First-principles data

Formula, Space group, System, Theory, Remark, Result, measured
RuRh3, #123, -, DFT-PBEsol, -, electronic density of states near the Fermi level (within about 0.2 eV) 1.190 states/eV per atom; mean magnitude of the group velocity on the Fermi surface 4.930 10⁵ m/s; isotropic shear modulus μ (Hill approximation) 189.2 GPa; VRH-averaged elastic modulus E 471.0 GPa; stiffness matrix element C11 593.5 GPa; stiffness matrix element C12 121.8 GPa, -
Sn9Si, R3m, -, DFT-r2SCAN, without LO-TO splitting, highest-frequency Γ mode without LO–TO splitting 324 1/cm, -
Mg7Zn, #187, -, DFT-r2SCAN, -, room-temperature resistivity 8.0 μΩ cm, -
B4N2AsP, #6, at 3 GPa, AM05, -, electronic density of states near the Fermi level (within about 0.2 eV) 0.043 states/eV per atom, -
Cs2LiInF6, #164, +1.5% shear strain between [11-20] and [0001], DFT-HSE06, -, calculated band-gap energy 7.72 eV, -
Hg2SeTe, #156, "+2.25% uniaxial strain along [1-100], other dimensions held", rev-vdW-DF2, -, elastic strain energy 2.589 meV atom⁻¹; uniaxial normal stress (compression negative) 1.138 GPa, -
Sr3Ga3Ge2SbO14, #150, -, DFT-PBEsol, -, bulk elastic modulus 102 GPa, -
MgY3N, #221, -, DFT-PBEsol, "doubtful: the average over energy may be far from the value at the Fermi level itself, and can even change the other way", electronic density of states near the Fermi level (within about 0.2 eV) 1.068 states/eV per atom, -
K2YO6I, #225, +1% biaxial strain in the (001) plane, DFT-r2SCAN, -, elastic strain energy 2.584 meV atom⁻¹; mean biaxial stress (tension positive) 2.896 GPa, -
α-SnS, Pnma, "-3.6% biaxial strain in the (010) plane, other dimensions held", DFT-HSE06, -, calculated band-gap energy 1.08 eV, "unstrained SnS (orthorhombic, Pnma): band gap 1.08 eV (single crystal, 300 K, indirect, optical absorption)"
NbNi2, #71, -, DFT-PBEsol, without LO-TO splitting, highest-frequency Γ mode without LO–TO splitting 243 1/cm, -
CuAu-ordered copper indium telluride, -, -, PET-MAD-S 1.6 (machine-learned potential), -, atomic volume 30.3 Å3/atom, CuInTe2 (I-42d): volume 29.33 Å³/atom (diffraction)